First-principles data

LaB6 (Pm-3m) | r²SCAN | density of states within about 0.4 eV of the Fermi level 0.128 states/eV per atom
(010) Ga2AlAsSb2 surface (Imm2), 8.5 Å film | PET-MAD-S 1.6 (machine-learned potential) | surface energy 0.60 J/m²
(11-20) Cd2HgSeTe2 surface (P3m1), 6.7 Å film | HSEsol | theoretical band gap 1.94 eV
SnGe3S5Se3, sheet | HSE06 (remark: doubtful) | electron affinity 5.33 eV
Fe2Si (P-3m1), (10-10) surface, 13.6 Å film | LDA | net moment 0.91 μB per atom
(100) monoclinic gallium(III) oxide surface, 12.1 Å film | HSE06@PBE | electron affinity 4.75 eV [experiment: electron affinity = 4 eV (single crystal, (100) face, photoemission spectroscopy)]
HfTiGeSi3 (C2), neutral Hf-on-Ge antisite, 36-atom cell | PBEsol | mean outward shift of the defect site's first shell of neighbours 0.057 Å | largest shift of a host atom 0.150 Å
Sn3SSe5, neutral Se vacancy (site 2 of 5) in a sheet, 27-atom cell, from the pure elements | PBE (remark: doubtful: it includes the strain energy of another functional's geometry) | defect formation energy 1.39 eV
ZrTi2VC4 (Pmmm), Mn substituting for V, 1 in 4 | revTPSS | density of states within about 0.4 eV of the Fermi level 0.292 states/eV per atom | spin polarisation near the Fermi level -3.65 % | net spin moment of the cell 2.366 μB | largest spin moment on one atom 2.444 μB
MoSiC2 (P63mc), Ta substituting for Mo, 25% Ta | r²SCAN (remark: doubtful: the average over energy may be far from the value at the Fermi level itself, and can even change the other way) | density of states within about 0.4 eV of the Fermi level 0.418 states/eV per atom
cobalt nickel silicide Co3NiSi2 (P21/m) | revPBE (remark: doubtful: it includes the strain energy of another functional's geometry) | energy of formation -0.37 eV per atom
B2 FeRh (Pm-3m), (110) surface, 12.6 Å film | PBEsol | net moment 2.11 μB per atom